{"compound": "AgSc(SeO4)2", "space_group": "C2/m", "method": "r2SCAN", "first moment of the normalized silver partial phonon density of states [cm⁻¹]": 69, "first moment of the normalized scandium partial phonon density of states [cm⁻¹]": 272, "first moment of the normalized selenium partial phonon density of states [cm⁻¹]": 336, "first moment of the normalized oxygen partial phonon density of states [cm⁻¹]": 437}
{"compound": "K2Mg(NH2)4", "space_group": "P21/c", "system": "electron transport", "method": "HSE06+SOC", "maximum power factor per unit relaxation time (PF/τ) at room temperature [×10¹⁰ W/(m K² s)]": 2.8, "maximum power factor per unit relaxation time (PF/τ) at 600 K [×10¹⁰ W/(m K² s)]": 8.0, "maximum power factor per unit relaxation time (PF/τ) at 900 K [×10¹⁰ W/(m K² s)]": 14}
{"compound": "CuAlSeS", "space_group": "Cc", "system": "temp. 300 K", "method": "r2SCAN", "percentage ratio of third-order to harmonic forces under classical thermal sampling": 20, "% of heat-carrying phonon scattering from 4ph processes": 11, "percent of lattice heat conduction due to interband phonon tunneling": 2}
{"compound": "Sb8Te9", "space_group": "R-3m", "system": "holes", "method": "r2SCAN+SOC", "remark": "The undoped crystal's own electrons and holes change the coefficient by 10 μV/K or more up to 10¹⁹ per cm³ at 300 K, up to 10²⁰ at 600 K and up to 10²⁰ at 900 K, and the second set's often at heavier doping and lower temperature too. Those values, of which some even have their sign reversed, hang on the overlap, and on giving electrons and holes the same relaxation time. r2SCAN can close a real gap. HSE06 gives these bands no gap", "thermoelectric power at 600 K and a carrier density of 1e+18 cm⁻³ [μV/K]": 25, "thermoelectric power at 600 K and a carrier density of 1e+19 cm⁻³ [μV/K]": 36, "thermoelectric power at 600 K and a carrier density of 1e+20 cm⁻³ [μV/K]": 77, "thermoelectric power at 600 K and a carrier density of 1e+21 cm⁻³ [μV/K]": 53}
{"compound": "ordered Sr0.5Ca0.5O2", "space_group": "C2", "method": "r2SCAN", "static relative permittivity": 8.4}
{"compound": "MgMoO4", "space_group": "P2/c", "method": "r2SCAN", "highest LO frequency of the IR-active modes [cm⁻¹]": 899}
{"compound": "SnP", "space_group": "I4mm", "method": "r2SCAN", "dimensionless electron–phonon coupling (EPC) strength λ": 0.37, "relative contribution of the three lowest phonon branches to λ [%]": 42, "superconducting Tc [K]": 0.16, "anisotropic Tc [K]": 0.24, "McMillan superconducting critical temperature [K]": 0.20, "superconducting transition temperature from the Allen–Dynes formula [K]": 0.20, "experiment": "SnP (Fm-3m): superconducting temperature 2.8 K"}
{"compound": "Na5ReO6", "space_group": "C2/m", "system": "electron transport", "method": "HSE06+SOC", "maximum power factor per unit relaxation time (PF/τ) at room temperature [×10¹⁰ W/(m K² s)]": 12, "maximum power factor per unit relaxation time (PF/τ) at 600 K [×10¹⁰ W/(m K² s)]": 18, "maximum power factor per unit relaxation time (PF/τ) at 900 K [×10¹⁰ W/(m K² s)]": 17}
{"compound": "Hf3N4", "space_group": "C2/m", "system": "at 600 K", "method": "r2SCAN", "median free path of the heat carriers [nm]": 13, "v_median of heat-carrying phonons [km s⁻¹]": 2.9, "median heat-carrier lifetime [ps]": 5.1}
{"compound": "θ-aluminium oxide", "space_group": "C2/m", "method": "r2SCAN", "(∂Eg/∂T)_V at room temperature [meV/K]": -0.52, "explicit (electron-phonon) part of the zero-point shift of Eg [meV]": -691, "electron-phonon renormalization of the band gap at room temperature (fixed lattice) [meV]": -757}
{"compound": "thallium(I) hexafluoroarsenate (TlAsF6)", "space_group": "R-3", "method": "r2SCAN", "remark": "without LO-TO splitting", "highest phonon wavenumber at q = 0 (without LO–TO splitting) [cm⁻¹]": 665}
{"compound": "ZnAl2Se3S", "space_group": "P1", "system": "temp. 600 K", "method": "r2SCAN", "grain-interior phonon thermal conductivity parallel to a at 100 nm grain size [W/(m K)]": 2.6, "single-grain lattice thermal conductivity κl (b axis, 100 nm grain) [W/(m K)]": 2.6, "κL ∥ c (within one 100 nm grain) [W/(m K)]": 3.0}
{"compound": "antiperovskite Sr3PbO", "space_group": "Pm-3m", "system": "p-type transport", "method": "HSE06+SOC", "thermoelectric power at 600 K and a carrier density of 1e+18 cm⁻³ [μV/K]": 53, "thermoelectric power at 600 K and a carrier density of 1e+19 cm⁻³ [μV/K]": 105, "thermoelectric power at 600 K and a carrier density of 1e+20 cm⁻³ [μV/K]": 71}
{"compound": "strontium gallium tantalate (Sr2GaTaO6)", "space_group": "C2/m", "method": "r2SCAN", "phonon free energy Fph(50 K) [meV atom⁻¹]": 59, "phonon free energy Fph(100 K) [meV atom⁻¹]": 57, "phonon free energy Fph(200 K) [meV atom⁻¹]": 46, "phonon free energy Fph(298 K) [meV atom⁻¹]": 27, "phonon free energy Fph(600 K) [meV atom⁻¹]": -69, "phonon free energy Fph(1000 K) [meV atom⁻¹]": -253}
{"compound": "platinum monosulfide (PtS)", "space_group": "P42/mmc", "system": "electron transport", "method": "r2SCAN+SOC", "remark": "The undoped crystal's own electrons and holes change the coefficient by 10 μV/K or more up to 10¹⁸ per cm³ at 600 K and up to 10¹⁹ at 900 K, and the second set's often at heavier doping and lower temperature too. Those values hang on the gap, and on giving electrons and holes the same relaxation time. r2SCAN usually makes a gap too narrow. HSE06 gives these bands a gap of 1.48 eV", "maximum power factor per unit relaxation time (PF/τ) at room temperature [×10¹⁰ W/(m K² s)]": 16, "maximum power factor per unit relaxation time (PF/τ) at 600 K [×10¹⁰ W/(m K² s)]": 44, "maximum power factor per unit relaxation time (PF/τ) at 900 K [×10¹⁰ W/(m K² s)]": 77}
{"compound": "VWMo", "space_group": "I4mm", "method": "PBEsol+SOC", "dimensionless electron–phonon coupling (EPC) strength λ": 0.18, "relative contribution of the three lowest phonon branches to λ [%]": 36, "superconducting Tc [K]": 0.00, "anisotropic Tc [K]": 0.00, "γ (with electron-phonon mass enhancement) [mJ/(K² mol of formula units)]": 3.5, "total DOS at the Fermi level (both spins) [per eV per atom]": 0.41}